Calculated properties

At the GGA-PBE level, a (101) film of CoSn2 (about 8 Å thick, with Bi for the outermost Sn) shows a calculated energy band gap of 0.0 eV.
At the PBE0@PBE level, a free-standing 2D crystal of ZrHf2S6 in C2/m, no. 12 (1L) shows a calculated energy band gap of 2.7 eV.
According to GGA-PBE, a (001) film of TiSi2 (about 11 Å thick, with Hf for the outermost Ti) has a calculated energy band gap of 0.0 eV.
At the r²SCAN level, a (111)-cut slab of IrSi2 (thickness ~10 Å, Ge replacing the outermost Si atoms) shows a calculated energy band gap of 0.0 eV.
At the revPBE level, Zr3Ti2N5 in Immm, no. 71 shows a calculated energy band gap of 0.0 eV.
At the HSEsol level, pilsenite (Bi4Te3) in R-3m, no. 166 shows a calculated energy band gap of 0.0 eV.
At the HSE06@PBE level, a sheet of MoSSe in Cm (5 layers) shows a calculated energy band gap of 1.3 eV. Measurements on MoSSe (P3m1) find an optical gap of 1.78 eV (film, 1 layer, 0 K, photoluminescence of the neutral exciton).
According to HSE06@PBE, ZrSn3Si4S2O14 in Pm has a calculated energy band gap of 2.7 eV.
At the GGA-PBE level, the (11-20) surface of TaSiC2 in R3m (9.6 Å film) shows a calculated energy band gap of 0.0 eV.
At the GGA-PBE level, the (010) surface of Ni2GeSi in P21/m (6.7 Å film) shows a calculated energy band gap of 0.0 eV.
According to r²SCAN, a free-standing 2D crystal of MoTe4Br in P-1, no. 2 (1L) has a calculated energy band gap of 1.3 eV.
At the HSEsol level, the (111) surface of diamond cubic Si in Fd-3m (12.6 Å film, hydrogen-capped) shows a calculated energy band gap of 1.6 eV. Measurements on bulk Si (diamond cubic, Fd-3m) find a band gap of 1.1 eV.